First-principles data

| formula | symmetry | case | method | volume [Å³/atom] | experimental value |
|---|---|---|---|---|---|
| AlOCl (aluminum oxide chloride) | Pmmn | -1% axial strain in the [100] direction | PBE+D3 | 15.0 | unstrained AlOCl (Pmmn): volume 16.71 Å³/atom (diffraction) |